DFT results

Task: estimate the DFT-r2SCAN result for yttrium hafnium zirconium nitride (Y₃HfZr₂N₆) (C2/m, #12).
Answer: T_lum (film thickness 10 nm) 89 %, hyperbolic window width 0.00 eV and mean ε2 over 800–2500 nm (interband only, no Drude term) 6.0

Task: estimate the DFT-r2SCAN result for the Ca-La-Ga compound CaLa₅Ga₆ (Cmmm, #65).
Answer: (ρλ)_max (worst transport axis) 29.1 ×10⁻¹⁶ Ω m²

Q: What does DFT-r2SCAN give for scandium vanadium nitride (Sc₅VN₆) (C2/m, #12)?
A: The Bader partial charge averaged over Sc sites is 1.86 e, the Bader partial charge averaged over V sites is 1.73 e and the Bader partial charge averaged over N sites is -1.84 e.

Q: What does r2SCAN+rVV10 give for gadolinium scandium antimonide (GdScSb) (P4/nmm, #129)?
A: The Gd 5d partial density of states at the Fermi level per eV per Gd atom is 0.48, the Gd 4f partial density of states at the Fermi level per eV per Gd atom is 0.021, the Sc 3d partial density of states at the Fermi level per eV per Sc atom is 0.84, the Sb 5s partial density of states at the Fermi level per eV per Sb atom is 0.006 and the Sb 5p partial density of states at the Fermi level per eV per Sb atom is 0.070.

Task: estimate the DFT-r2SCAN result for magnesium tantalum niobium oxide (Mg₂TaNb₂O₈) (P1̄, #2).
Answer: elastic modulus c11 333 GPa, elastic modulus c12 127 GPa, elastic modulus c13 112 GPa, elastic modulus c22 307 GPa, elastic modulus c23 129 GPa and elastic modulus c33 248 GPa

Q: What does DFT-r2SCAN give for the Ti-Au-Zn compound TiAu₈Zn₂ (C2/m, #12)?
A: The Au–Zn nearest-neighbor distance is 2.70 Å, the nearest-neighbour spacing d(Au–Au) is 2.81 Å and the Ti–Au nearest-neighbor distance is 2.82 Å.

Q: What does DFT-r2SCAN give for barium titanium selenide (BaTi₄Se₈) (R3̄m, #166)?
A: The mean-field estimate of the ordering temperature is 266 K and the Curie–Weiss θ is 265 K.

Q: What does DFT-r2SCAN give for the Mg-Zn compound Mg₇Zn (I4/mmm, #139)?
A: The formation energy is 0.01 eV atom⁻¹.

Task: estimate the DFT-r2SCAN result for LiSrPd (P4/nmm).
Answer: formation energy -0.42 eV atom⁻¹

Task: estimate the DFT-r2SCAN result for titanium cobalt iridium arsenide (Ti₂CoIrAs₂) (Pm, #6).
Answer: energy above the convex hull 27 meV per atom, cohesion energy 5.38 eV atom⁻¹, mass per unit volume 8.70 g/cc and energy of formation including the spin-orbit interaction -0.881 eV atom⁻¹

Q: What does r2SCAN+rVV10 give for Y₄SbAs₂Te (P2/m, #10)?
A: The Y 4d partial density of states at the Fermi level per eV per Y atom is 0.39, the Sb 5s partial density of states at the Fermi level per eV per Sb atom is 0.002, the Sb 5p partial density of states at the Fermi level per eV per Sb atom is 0.086, the As 4s partial density of states at the Fermi level per eV per As atom is 0.002, the As 4p partial density of states at the Fermi level per eV per As atom is 0.055 and the Te 5s partial density of states at the Fermi level per eV per Te atom is 0.002.

Task: estimate the DFT-r2SCAN result for potassium sodium iridium oxide (K₂NaIrO₆) (Fm3̄m, #225).
Answer: DOS effective mass md* of the conduction band 2.8 m0, effective density of states for electrons at T = 300 K 1.2e+20 cm⁻³, CB1–CB2 separation 0.55 eV, mh 3.7 m0, mdh* 12 m0 and effective density of states in the valence band at 300 K 1.1e+21 cm⁻³

Q: What does DFT-r2SCAN give for the Cr-Mn-Fe compound CrMnFe₁₄ (Cmmm, #65)?
A: The Js is 2.23 T and the spin polarization P at the Fermi energy is -49 %.

Q: What does r2SCAN+rVV10 give for C₂₆H₃₂N₈O₆S₂ (P1̄, #2)?
A: The Bader partial charge averaged over C sites is 0.30 e, the Bader partial charge averaged over H sites is 0.14 e, the Bader partial charge averaged over O sites is -1.30 e, the Bader partial charge averaged over N sites is -1.35 e and the Bader partial charge averaged over S sites is 3.13 e.

Task: estimate the DFT-r2SCAN result for the Ca-Pt-Ga compound CaPt₃Ga₄ (P4/mmm, #123).
Answer: average QTAIM atomic volume of Ca 13.8 Å^3, average QTAIM atomic volume of Pt 25.7 Å^3 and average QTAIM atomic volume of Ga 14.2 Å^3

Q: What does r2SCAN+rVV10 give for C12H9BrClN3O4 (P-1)?
A: The calculated bandgap is 2.12 eV.

Task: estimate the DFT-r2SCAN result for SrCa2Fe6As6 (C2/m).
Answer: maximum sphere-projected spin moment 2.82 μ_B and energy change from the most favourable altermagnetic order to the most favourable competing order -72 meV per magnetic atom

Q: What does DFT-r2SCAN give for ScHf3C2S2 (P3m1)?
A: The DOS at EF with SOC is 0.33 per eV per atom and the E_coh with spin-orbit coupling is 6.90 eV atom⁻¹.

Q: What does r2SCAN+U give for Sr18Ni13O42 (P1)?
A: The Js is 0.050 T.

Q: What does DFT-r2SCAN give for scandium copper silicide (Sc₂CuSi₃) (Fmmm, #69)?
A: The interband imaginary permittivity ε″ at 3 eV is 14 and the interband imaginary permittivity ε″ at 5 eV is 9.0.

Task: estimate the DFT-r2SCAN result for the Cu-Ag compound Cu₃Ag (Pmmm, #47).
Answer: Cu 3d orbital occupancy per atom 9.8, DOS-weighted average of E − EF over occupied Cu 3d states -2.82 eV, Ag 4d orbital occupancy per atom 9.8 and DOS-weighted average of E − EF over occupied Ag 4d states -5.25 eV

Task: estimate the r2SCAN+U result for Co4Ta2O9 (P-3c1).
Answer: ∂Eg/∂p -12.5 meV/GPa, calculated V(dE_g/dV) 2.24 eV, calculated logarithmic volume derivative of the minimum direct bandgap 2.28 eV, slope of ln(magnetic moment) vs. ln(volume) 0.10 and bulk modulus 179 GPa
In the lab, Co4Ta2O9 (P-3c1) shows a bulk modulus of 170.6 GPa (equation-of-state fit to high-pressure cell volumes).

Q: What does DFT-r2SCAN give for Pu₂P₃N₇ (P2₁2₁2, #18)?
A: The Pu 6d orbital occupancy per atom is 1.3, the Pu 6d-band center vs. VBM (occupied states) is -4.93 eV, the Pu 5f orbital occupancy per atom is 5.3, the Pu 5f-band center vs. VBM (occupied states) is -0.73 eV, the P 3p orbital occupancy per atom is 1.3 and the P 3p-band center vs. VBM (occupied states) is -8.04 eV.

Task: estimate the r2SCAN+U result for calcium vanadium fluoride (Ca₂VF₈) (C2/m, #12).
Answer: average QTAIM atomic volume of Ca 11.4 Å^3, average QTAIM atomic volume of V 6.5 Å^3 and average QTAIM atomic volume of F 14.3 Å^3

Q: What does DFT-r2SCAN give for Nb₄Al₂CN (P3̄m1, #164)?
A: The ωp is 3.65 eV, the RMS Fermi velocity is 4.95 ×10⁵ m/s, the ρλ is 20.5 ×10⁻¹⁶ Ω m², the min. plasma freq. is 1.56 eV, the maximum plasma frequency is 4.33 eV and the ρλ along the most favorable axis is 14.9 ×10⁻¹⁶ Ω m².

Task: estimate the DFT-r2SCAN result for the Ca-Ir-Ga-Al compound CaIrGaAl (C2/m, #12) (remark: metallic, and in good metals electrons carry most of the heat).
Answer: K/G 1.64, compressional wave velocity 4.07 km s⁻¹, transverse elastic wave velocity vt 2.36 km s⁻¹, average sound speed v_avg 2.62 km s⁻¹, ΘD 289 K and theoretical minimum κL 0.67 W/m·K

Q: What does DFT-r2SCAN give for the Fe-Co-Ga compound Fe₃Co₄Ga (P4/mmm, #123)?
A: The V/N is 11.5 Å3/atom.

Q: What does DFT-r2SCAN give for sodium neptunium vanadium selenide (Na₃NpV₂Se₆) (C2/m, #12)?
A: The zz component of the V electric-field-gradient tensor in its principal axis system is 2.24 ×10²¹ V/m², the asymmetry parameter η of the V EFG tensor is 0.45, the V quadrupolar coupling magnitude is 2.81 MHz and the highest V NQR frequency is 0.590 MHz.

Task: estimate the DFT-r2SCAN result for the Y-Ni-Pt compound YNi₂Pt₃ (P6/mmm, #191).
Answer: Bader partial charge averaged over Y sites 1.91 e, Bader partial charge averaged over Ni sites 0.07 e and Bader partial charge averaged over Pt sites -0.69 e

Task: estimate the r2SCAN+rVV10 result for Ba₂Sr₂Sb₂S (I4/mmm, #139).
Answer: m* of holes parallel to the (001) plane 1.6 m0 and mh* (∥ c) 0.32 m0

Q: What does DFT-r2SCAN give for the Mg-Ir-Pt compound Mg₂IrPt (P4/mmm, #123)?
A: The V/N is 15.0 Å3/atom.

Q: What does DFT-r2SCAN give for the Sr-Cu-Au-Sn compound SrCuAuSn₂ (I4̄m2, #119)?
A: The abs. cross section per particle volume (small sphere in water, 400–700 nm) is 15 μm²/μm³ and the abs. cross section per particle volume (small sphere in water, 700–1350 nm) is 10 μm²/μm³.